First-principles data

| compound | symmetry | system | method | remark | result | experimental value |
|---|---|---|---|---|---|---|
| Ga4Bi3As | I-42m | - | r2SCAN+rVV10 | with spin-orbit coupling | E_compound − E_competing phases 51 meV atom⁻¹ | - |
| Ba6Rh | Pnma | - | r2SCAN | - | net magnetization 0.00 μ_B/atom | - |
| ordered CoGe0.0625Si0.9375 | Fm-3m | - | r2SCAN | - | D_calc 7.01 g/cc; E_compound − E_competing phases 164 meV atom⁻¹; atomisation energy per atom 4.96 eV/atom; density of states at the Fermi energy 0.23 per eV per atom | - |
| Ba2In | Pnma | - | r2SCAN | - | D_calc 4.82 g/cc; E_compound − E_competing phases 9 meV atom⁻¹; atomisation energy per atom 2.58 eV/atom; density of states at the Fermi energy 1.27 per eV per atom | - |
| CaCo2Si3 | I4/mmm | - | r2SCAN | - | formation enthalpy -0.37 eV/atom | - |
| LaPd12 | I4/mmm | - | r2SCAN | - | formation enthalpy -0.25 eV/atom | - |
| CuScW2O8 | P2/c | - | HSE06 | - | calculated band gap 1.90 eV | - |
| Bi2HgSe4 (001) surface | C2/m | - | HSE06, as a correction to r2SCAN+rVV10 | - | HSE06 ionisation potential (IP) for the lowest-energy facet 5.37 eV; HSE06 electron affinity 4.14 eV | - |
| Bi2SeS2 | Pnma | - | the study of doping limits (r2SCAN+rVV10, against HSE06's band edges) | - | p-type Fermi-level pinning energy above the valence-band maximum 0.38 eV; n-type doping limit below the CBM 0.098 eV | - |
| EuMg2As2 | P-3m1 | - | r2SCAN | - | calculated band gap 0.00 eV | - |
| Zr8O2N3 | C2/m | - | r2SCAN | - | bulk modulus 183 GPa | - |
| Ac2OsO6 | P2_1/c | - | HSE06 | - | calculated minimum vertical gap between the valence and conduction bands 1.45 eV | - |
| Nb2Al3 | Fdd2 | - | r2SCAN | - | shear elastic modulus 87 GPa; Young's modulus 218 GPa | - |
| Ba2Pd5Au12 | R-3m | interstitial O | r2SCAN | - | E_bind (single O interstitial) 0.70 eV; relaxation volume of one O interstitial 6.5 Å^3; change in total magnetization of the cell upon insertion of one O atom 0.00 μ_B | - |
| face-centered cubic Tl (001) surface | - | - | r2SCAN | - | electron work function 3.52 eV | Tl (phase not stated): work function 3.84 eV (polycrystal, not well substantiated, contact potential difference) |
| Na3SmBr6 | R3 | - | HSE06 | 4f levels left out | calculated minimum vertical gap between the valence and conduction bands 5.65 eV; calculated band gap with SOC 5.35 eV | - |
| Si28C3N | I-43m | element: N | r2SCAN, harmonic | - | square root of the one-axis MSD of nitrogen atoms at 298 K calculated with the r²SCAN functional 0.079 Å | - |
| CaZn2As2 | P-3m1 | - | RPBE | - | DFT (RPBE) adsorption energy for H* 1.03 eV | - |
| Li3V5O10 | P1 | - | r2SCAN+U | - | volume per atom 9.9 Å³ per atom | - |
| FeSi4P4 | P1 | - | TASK | - | calculated band gap 1.38 eV | band gap 1.18 eV (powder, diffuse reflectance) |
| SrGa2O(BO3)2 | Cm | - | r2SCAN | - | D_calc 3.28 g/cc; E_compound − E_competing phases 52 meV atom⁻¹; atomisation energy per atom 5.80 eV/atom | - |
| YAlC (111) surface | Cmcm | - | r2SCAN | - | electron work function 3.54 eV | - |
| UHf4N6 | Cmcm | neutral N vacancy | r2SCAN | - | vacancy-induced change in total magnetic moment 0.01 μ_B | - |
| CaZnBi2 (114) surface | I4/mmm | - | r2SCAN | - | electron work function 3.96 eV | - |